First-principles data

Crystal, Space group, System, Method, Remark, Result, experimental value
tetragonal FeLi2I4, P-42m, -, DFT (r2SCAN), -, volumetric mass density 3.84 g/cc; E_hull (compound itself excluded from the hull) 41 meV per atom; crystal binding energy relative to isolated atoms 2.76 eV per atom, -
Hf2Co3Ni4, C2/m, -, DFT (r2SCAN), -, bulk modulus K 197 GPa, -
Bi2GeTe4, R-3m, -, "the RPA on parting layers (on PBEsol's orbitals, with r2SCAN+D4's spacing and relaxation)", -, exfoliation energy per unit area at the RPA level 16.0 meV Å⁻², -
tetragonal W4Nb4Ta, I4/mmm, -, DFT (r2SCAN), 50% if the elements aren't told apart, percentage of total facet area from the dominant form in the equilibrium morphology 32 %, -
MgNi5As2, Immm, (110) surface, the study of adsorption in BEEF-vdW (on RPBE's structures), -, BEEF-vdW ensemble uncertainty in the H adsorption energy 0.09 eV; BEEF-vdW ensemble uncertainty in the S adsorption energy 0.13 eV; BEEF-vdW ensemble standard deviation of E_ads(H) − E_ads(S) 0.13 eV, -
monoclinic Zn5Ir2, C2/c, -, DFT (r2SCAN), -, total magnetic moment per atom 0.0 μ_B/atom, -
rhombohedral Zn3TeO6, R-3, -, hybrid DFT (HSE06), -, volume 11 A^3/atom, "Zn3TeO6 (C2/c): volume = 11.32 Å³/atom (293 K, diffraction)"
cubic PdAsS, P2_13, neutral arsenic vacancy, DFT (r2SCAN), -, net moment change per monovacancy (ΔM_vac) 0.00 Bohr magnetons, -